Simulation summary

Crystal, Symmetry, System, measured, Functional, Remark, Volume [Å³ per atom]
HgAsSe2, R-3m, -, -, WC, -, 22.9
tetragonal CsKMgSe2, "P-4m2, #115", -, -, MACE-MPA-0 (machine-learned potential), -, 36.0
CdZn5O6, Cm, +2% uniaxial strain along [100], -, PET-OMAD-S (machine-learned potential), -, 12.5
rhombohedral SbSiSr, "R3, #146", -, -, PBEsol, -, 29.1
calcite-type gallium orthoborate, -, -, "volume = 8.53 Å³/atom (100 K, diffraction)", RPBE, -, 9.2
monoclinic hafnium(IV) silicate (HfSiO4), "C2/m, #12", -, HfSiO4 (I41/amd): volume = 10.73 Å³/atom (diffraction), PET-OMat-S (machine-learned potential), -, 12.3
tetragonal AlLa2O6Sc, "P4/mmm, #123", under an applied pressure of 2.5 GPa, -, r2SCAN, -, 12.0
body-centered cubic molybdenum, -, under an applied pressure of 20 GPa, Mo (Im-3m) at ambient pressure: volume = 15.57 Å³/atom (diffraction), r2SCAN+rVV10, -, 14.6
trigonal AlBN2, "P3m1, #156", (0001) plane strained biaxially by -3%, -, PBE, -, 8.0
YSc2InN4, R3m, -, -, PBE, -, 12.7
α-caesium lead bromide, -, -, volume = 40.45 Å³/atom (diffraction), PET-OMat-S (machine-learned potential), -, 43.3
tetragonal CuN2RbTa, "P-4m2, #115", -, -, PBE, -, 18.8
TiSiP2I2, Pm, at 1 GPa, -, rev-vdW-DF2, -, 24.4
wurtzite cadmium(II) selenide, -, (0001) plane strained biaxially by -1.6%, unstrained CdSe (P63mc): volume = 28.05 Å³/atom (diffraction), PBEsol, -, 27.8
monoclinic ordered MoS1.25Se0.75, "Pm, #6", "Pm configuration, 25% heteroatomic pairs", -, PBE+D3(BJ), -, 18.2
monoclinic GeIn2O7Si, "Cm, #8", (001) plane strained biaxially by -2%, -, SevenNet-0 (machine-learned potential), -, 12.7
cinnabar-type mercury monoxide, -, (0001) plane strained biaxially by -0.75%, unstrained HgO (Imm2): volume = 16.13 Å³/atom (diffraction), LDA, -, 15.3
trigonal BaCs2S4Ti, "P-3m1, #164", -, -, PBE, -, 30.3
orthorhombic CSiSnZr, "Pmm2, #25", -, -, PET-OMat-S (machine-learned potential), -, 18.8
rhombohedral lithium osmate (LiOsO3), "R-3c, #167", (0001) plane strained biaxially by +0.75%, -, PET-OMAD-S (machine-learned potential), -, 9.8
tetragonal O2PbTeTi, "I4mm, #107", -, -, MACE-MPA-0 (machine-learned potential), doubtful: it relaxed to a cell whose proportions differ from the given one's by over 8%, 18.5
rhombohedral Au4BeO6, "R-3m, #166", -, -, PBE, -, 15.3
monoclinic InO3Sc, "C2/m, #12", -, -, RPBE, -, 13.5
tetragonal N2VZr, "P4/mmm, #123", -, -, PBEsol, -, 10.4